ordered In0.5Ga1.5O3 (R3, #146), -1.5% uniaxial strain along [0001] / HSE06@PBE / computed band gap 3.81 eV; vs measured: In0.5Ga1.5O3 (alloy, monoclinic beta-Ga2O3 type (dominant), C2/m): band gap = 4.55 eV (film)
Ti2Si3C5 (R3m, #160) / PBE / incompressibility 185 GPa
HfSe2 (Fm-3m, #225) / LDA / volume per atom 22.0 Å^3/atom
PbCd6HgSe8 (Pm, #6), +1% biaxial strain in the (001) plane / MACE-MPA-0 (machine-learned potential) / volume per atom 32.0 Å^3/atom
ZrNCl, freestanding sheet, +1.2% biaxial strain in its plane / WC / E_vac − E_VBM 6.37 eV
InP (R-3m, #166) / PBEsol / G_Hill 30.96 GPa / Young's modulus E in the Hill approximation 79.14 GPa / elastic stiffness c11 103.3 GPa / elastic stiffness c12 38.25 GPa / elastic stiffness c13 28.24 GPa; vs measured: InP (F-43m): shear modulus = 34.3 GPa (isotropic average of measured elastic constants), Young's modulus = 89 GPa
Ga3AsSb2 (I-4m2), on the lattice of In3AsSb2 / PET-OMAD-S (machine-learned potential) / incompressibility 20 GPa
ordered CuGa0.5Al0.5O2 (P-3m1, #164) / LDA / ΔHf -1.93 eV per atom
MnTe (P6_3/mmc, #194), at 16 GPa / WC (remark: doubtful: a missing or small moment may come from starting with too little spin, or none) / density of states at the Fermi level 0.745 states/eV per atom / average Fermi velocity 3.783 10⁵ m/s
Hf3TiSSe7, sheet, +4% biaxial strain in its plane / PBE / E_vac − E_VBM 5.95 eV
ZnIn2Se4 (I-4, #82) / PW91 / computed band gap 0.94 eV; vs measured: band gap = 1.82 eV
CdSnSbBi (Pmm2, #25), -1% biaxial strain in the (100) plane / LDA (remark: doubtful: it relaxed to a cell whose proportions differ from the given one's by over 8%) / strain energy 0.998 meV per atom / direction-averaged in-plane stress σip (positive for tension) -0.643 GPa
ZrNbN2 (P4/mmm, #123), -1% uniaxial strain along [001] / PBEsol / mean density of states in a window of roughly ±0.2 eV centred on EF 0.440 states/eV per atom / strain energy 2.171 meV per atom / tension-positive uniaxial stress -5.689 GPa
Hf6AlC7 (R-3m, #166) / SevenNet-0 (machine-learned potential) / ΔHf -0.80 eV per atom
zincblende GaP (F-43m, #216) / HSE06 / computed band gap 2.34 eV; vs measured: band gap = 2.2 eV
Pb8S3Se5 (Pm), +0.8% biaxial strain in the (001) plane / mBJ (remark: doubtful) / mh* (harmonic average over directions) 0.190 m0
WHfO4 (Cmmm), at 8 GPa / HSE06 / computed band gap 0.00 eV
Cu (I4/mmm, #139) / EAM (force field) / volume per atom 11.8 Å^3/atom; vs measured: Cu (Fm-3m): volume = 11.60 Å³/atom (diffraction)
Ta3TiC4 (Pm-3m) / PET-OMat-S (machine-learned potential) / volume per atom 11.0 Å^3/atom
InSe (R3m, #160), -0.75% biaxial strain in the (0001) plane / PBE+D3(BJ) / out-of-plane strain normal to (0001) 0.579 %
Ba2Sr2MoRuO8 (Amm2, #38), +1% biaxial strain in the (001) plane / r2SCAN / computed direct gap Eg,dir 0.601 eV
VCoSi (Amm2, #38), -1.5% biaxial strain in the (001) plane / PET-MAD-S 1.6 (machine-learned potential) / strain energy 7.652 meV per atom / direction-averaged in-plane stress σip (positive for tension) -7.309 GPa
In5N2P2As (I-4m2, #119) / PET-OMAD-S (machine-learned potential) / ΔHf 0.01 eV per atom
orthorhombic MgSiN2, +1% uniaxial strain along [100] / HSE06@PBE / computed band gap 5.29 eV; vs measured: unstrained MgSiN2 (wurtzite-type superstructure, orthorhombic, Pna21): band gap = 5.6 eV (powder, X-ray absorption and emission spectroscopy)